Calculated properties

Crystal & Symmetry & System & Theory & Remark & Result & experiment \\
\hline
trigonal In5Te(01-12) surface & P-3m1, trigonal & - & r2SCAN+rVV10 & - & work function 4.07 eV & - \\
hexagonal W4B7N7S8 & P-6, hexagonal & - & r2SCAN meta-GGA & - & atomic volume 14.6 Å³ per atom & - \\
Ta4Ni2Pt3 & Cmmm & - & r2SCAN meta-GGA & - & G 108 GPa; E 286 GPa & - \\
rhombohedral Sc2(CO3)3 & R32, rhombohedral & - & r2SCAN meta-GGA & - & atomic volume 12.0 Å³ per atom & - \\
trigonal K2Nb4Mo2O17 & P-3m1, trigonal & - & HSE06 hybrid DFT & - & computed energy band gap 3.53 eV & - \\
orthorhombic LiCu3I4 & Pnma, orthorhombic & - & HSE06+D3 & - & atomic volume 27.1 Å³ per atom & - \\
monoclinic Hf4Sn2N3 & C2/m, monoclinic & - & r2SCAN meta-GGA & - & atomic volume 15.6 Å³ per atom & - \\
lithium niobate-type MgGeO3 & - & - & r2SCAN meta-GGA & - & atomic volume 9.4 Å³ per atom & MgGeO3 (C2/c): volume 10.88 Å³/atom (293 K, diffraction) \\
cubic Ta27C26O & Fm-3m, cubic & ISPIN = 1 & r2SCAN meta-GGA & - & density 14.41 g cm⁻³; atomisation energy per atom 8.43 eV/atom; DOS(E_F) 0.262 per eV per atom & - \\
rhombohedral CaTa2N2 & R-3m, rhombohedral & - & r2SCAN meta-GGA & - & atomic volume 13.4 Å³ per atom & - \\
trigonal Y2Ni3Si6 & P-3m1, trigonal & Ga as a dilute alloying solute & r2SCAN meta-GGA & - & enthalpy of solution of Ga -0.25 eV; solution enthalpy ΔH_sol of Ga at the solid solubility limit -0.05 eV; misfit volume of Ga 2.9 Å³; change in heat of solution ΔH_sol on going from the elemental reference to saturation 0.20 eV & - \\
orthorhombic CaSi2S5 & Cmce, orthorhombic & - & HSE06 hybrid DFT & - & computed energy band gap 3.96 eV & - \\
In11Si12AsSe36 & P321 & - & HSE06+D3 & - & density 5.31 g cm⁻³ & - \\
orthorhombic NaSr6Nb16O32 & Pmm2, orthorhombic & - & r2SCAN meta-GGA & - & formation enthalpy -2.81 eV/atom & - \\
Nb2Mn4Si5 & Ibam & - & SCAN & - & density 6.28 g cm⁻³; DOS(E_F) 0.45 per eV per atom & - \\
Co2NiGe7 & I4/mmm & - & r2SCAN meta-GGA & - & magnetic moment per atom 0.00 μ_B/atom & - \\
cubic PoO2 & Fm-3m, cubic & - & r2SCAN+rVV10 & - & magnetic moment per atom 0.00 μ_B/atom & - \\
trigonal CsHf11Bi3 & P-3m1, trigonal & - & r2SCAN+rVV10 & - & E_hull (compound itself excluded from the hull) 109 meV atom⁻¹; atomisation energy per atom 5.53 eV/atom; DOS(E_F) 0.71 per eV per atom & - \\
trigonal SnGe8 & P-3, trigonal & - & the study of doping limits (r2SCAN+rVV10, against HSE06's band edges) & - & n-type doping limit below the conduction band minimum -0.78 eV & - \\
tetragonal Co2W4O11Te2 & I4/mmm, tetragonal & - & r2SCAN meta-GGA & - & G 69 GPa; E 175 GPa & - \\
Sc2BeAs & Pmmn & - & DFT (PBEsol) & - & density 3.91 g cm⁻³; E_hull (compound itself excluded from the hull) 169 meV atom⁻¹; DOS(E_F) 0.61 per eV per atom & - \\
Cs4LaH2S2 & P-3m1 & - & r2SCAN meta-GGA & - & formation enthalpy -1.05 eV/atom & - \\
tetragonal CsTa18Nb4S4 & P4/mmm, tetragonal & - & r2SCAN meta-GGA & - & atomic volume 19.6 Å³ per atom & - \\
triclinic Cd27Be6Ga2S35(101) surface & P1, triclinic & - & r2SCAN meta-GGA & - & surface energy γ 0.58 J/m^2 & - \\
tetragonal BaTi10Tc8Ge2 & P4/nmm, tetragonal & - & r2SCAN meta-GGA & - & formation enthalpy -0.57 eV/atom & - \\
cubic BaF2 & - & - & r2SCAN meta-GGA & - & self-trapping energy for holes 1.61 eV; energy of the self-trapped hole level above the valence band maximum 4.54 eV & - \\
Al7Sb2Te8 & P1 & (100) surface & r2SCAN+rVV10 & perhaps lowered by a distortion & surface energy γ 0.56 J/m^2 & - \\
monoclinic Na2HSiTe3O12F & Cm, monoclinic & - & HSEsol & - & atomic volume 11.8 Å³ per atom & - \\
tetragonal Be2GeSiAs4 & I-4, tetragonal & H interstitial (H_i) & r2SCAN+rVV10, against HSE06's band edges & - & position of the defect's donor level below E_CBM 0.52 eV; acceptor energy level E_A measured from the top of the valence band 0.73 eV; distance of the deepest charge transition level from the closer band edge 0.52 eV; E_f(H_i⁺, E_F = E_VBM) 1.44 eV & - \\
rhombohedral NaLa12Sn2VO24 & R-3, rhombohedral & - & r2SCAN meta-GGA & - & atomic volume 16.8 Å³ per atom & - \\
tetragonal Ta4S & P4/nmm, tetragonal & - & r2SCAN+D4 & - & computed energy band gap 0.00 eV & - \\
cubic NbCu3Po4 & P-43m, cubic & - & r2SCAN meta-GGA & - & electronic dielectric permittivity ε_el (r2SCAN meta-GGA) 10.53 & - \\